DFT results

Formula & Symmetry & System & Method & B$_0$ [GPa] & measured \\
\hline
hexagonal nickel selenide & - & - & r2SCAN & 125 & - \\
Heusler ScCu$_2$Al & - & in the unit cell of ScCu$_2$Ga & PET-OMAD-S (machine-learned potential) & 113 & - \\
AlBN$_2$ & P-4m2, tetragonal & - & PBEsol & 270 & - \\
Ru$_2$Ti$_3$ & I4/mmm, tetragonal & - & MACE-MPA-0 (machine-learned potential) & 192 & - \\
Na$_5$Li$_3$Te$_4$ & P-43m, cubic & - & LDA & 25 & - \\
KBiS$_2$ (potassium bismuth sulfide) & R-3m, rhombohedral & - & PBEsol & 42 & - \\
HfNbTiN$_3$ & I4mm, tetragonal & - & PET-OMat-S (machine-learned potential) & 260 & - \\
Sr3CaS4 & Pm-3m & - & PET-MAD-S 1.6 (machine-learned potential) & 55 & - \\
In$_2$AlPSb$_2$ & I-4m2, tetragonal & - & PET-OMAD-S (machine-learned potential) & 51 & - \\
RuSe2 & Pa-3 & at 4.5 GPa & PBEsol & 183 & - \\
YLu$_2$B$_6$ & R-3m, rhombohedral & - & PET-OMAD-S (machine-learned potential) & 206 & - \\
auricupride (AuCu$_3$) & - & - & PBEsol & 171 & bulk modulus = 152 GPa \\
AuAgLi$_2$ & Fm-3m, cubic & in the unit cell of AuAgZn$_2$ & PET-OMAD-S (machine-learned potential) & 49 & - \\
SiC (silicon carbide) & Imm2, orthorhombic & - & PBEsol & 191 & SiC (phase not stated): bulk modulus = 227 GPa \\
Ba$_2$TeS & P4/mmm, tetragonal & - & PET-OMAD-S (machine-learned potential) & 37 & - \\
ZnSe (zinc selenide) & - & (111) in-plane biaxial strain of -1% & PBEsol & 70 & unstrained ZnSe (F-43m): bulk modulus = 61.8 GPa \\
half-Heusler niobium iron antimonide & - & under an applied pressure of 6 GPa & PET-OMAD-S (machine-learned potential) & 202 & - \\
CuAu-ordered InGaSb$_2$ & P-4m2, tetragonal & - & PBEsol & 47 & - \\
Al2PN & R3m & - & PBEsol & 112 & - \\
B2 CaTl & - & - & PBEsol & 37 & - \\
NiSe$_2$ (nickel diselenide) & Pa-3, cubic & - & PET-OMAD-S (machine-learned potential) & 104 & - \\
NbZr$_2$TiN$_4$ & P4/mmm, tetragonal & - & PBEsol & 289 & - \\
InScN$_2$ & P3m1, trigonal & - & PET-OMat-S (machine-learned potential) & 128 & - \\
Ni$_3$Cu$_3$Sn$_2$ & P-6m2, hexagonal & - & MACE-MPA-0 (machine-learned potential) & 129 & - \\
half-Heusler HfPtGe & F-43m & +1.6% uniaxial strain along [001] & PBEsol & 161 & - \\
Ca$_2$BeN$_2$ & I4/mmm, tetragonal & - & PBEsol & 93 & - \\
Ti$_3$CdC & Pm-3m, cubic & - & PET-OMat-S (machine-learned potential) & 141 & - \\
TiAl$_2$Ru$_3$ & P4/mmm, tetragonal & - & PBEsol & 224 & - \\
ZrCo2Si2 & Fmmm & - & PBEsol & 200 & - \\
AlCu2 & I4/mmm & - & PBEsol & 145 & - \\
CsCl-type SiRu & - & - & PET-OMAD-S (machine-learned potential) & 250 & - \\
GaAlPSb & Pmm2, orthorhombic & - & PBEsol & 66 & - \\